Simulation summary

Within DFT (LDA), Al<sub>2</sub>GaScO<sub>6</sub> (R3) (+3.6% biaxial strain in the (10-10) plane, other dimensions held) is found to have a mean distance to the nearest neighbour of 1.922 Å, a shortest distance from Sc to its first shell of neighbours of 2.032 Å and a longest distance from Sc to its first shell of neighbours of 2.245 Å. Within DFT-PBE, Ru<sub>4</sub>AlTaTi<sub>2</sub> (P4/mmm) is found to have a formation energy of -0.73 eV per atom. When HfC (Fm-3m) is measured, the shear modulus is 193 GPa (B1 NaCl), the Young's modulus is 428 GPa (nanoindentation), the C11 is 500 GPa (B1 NaCl, 298 K), the C12 is 114 GPa (B1 NaCl, 298 K) and the C44 is 180 GPa. rock-salt HfC (Fm-3m) was studied in DFT-PBEsol, where its density of states within about 0.2 eV of the Fermi level equals 0.144 states/eV per atom, its shear modulus (Hill average) equals 194.5 GPa, its Young's modulus (Hill average) equals 465.4 GPa, its elastic constant C11 equals 555.6 GPa, its elastic constant C12 equals 105.4 GPa and its elastic constant C44 equals 176.4 GPa. Within PBE+U, GdTiFe11 (Imm2) is found to have a lattice constant a of 4.711 Å, a lattice constant b of 8.488 Å and a lattice constant c of 8.518 Å. ordered InGa<sub>0.5</sub>Al<sub>0.5</sub>O<sub>3</sub> (P-6m2) (-1% biaxial strain in the (11-20) plane) was studied in DFT (LDA) (remark: doubtful), where its hole mass (harmonic mean over directions) equals 1.781 m_e. Within DFT-PBEsol, PbPdAg<sub>2</sub>O<sub>4</sub> (I-4m2) (at 3 GPa) is found to have a lattice constant a of 4.544 Å, a lattice constant c of 10.07 Å, a density of 9.478 g/cm³, a mean distance to the nearest neighbour of 2.186 Å, a shortest distance from Pd to its first shell of neighbours of 2.001 Å and a longest distance from Pd to its first shell of neighbours of 2.001 Å. Sc<sub>2</sub>SeTe<sub>2</sub> (R3m) was studied in PBE+D3(BJ), where its formation energy equals -1.33 eV per atom. Measurements on NbC (Fm-3m) find a bulk modulus of 296 GPa. Within MACE-MPA-0 (machine-learned potential), NbC (P-6m2) is found to have a bulk modulus of 339 GPa. When SiC (R3m) is measured, the volume is 10.35 Å³/atom (diffraction). SiC (P3m1) was studied in DFT-PBEsol, where its volume equals 10.8 Å³ per atom. Within PET-OMAD-S (machine-learned potential), Ti<sub>4</sub>Hf<sub>3</sub>N<sub>7</sub> (R-3m) (at 8 GPa) is found to have a volume of 9.9 Å³ per atom. Within DFT-PBE, Li<sub>3</sub>As (P6<sub>3</sub>/mmc) (on the lattice of Li3Sb) (remark: doubtful) is found to have a static dielectric constant of 18.3. Sn<sub>4</sub>Mn<sub>6</sub>ScGe<sub>2</sub> (P6/mmm) was studied in DFT-PBEsol, where its magnetic moment equals 0.93 μB per atom.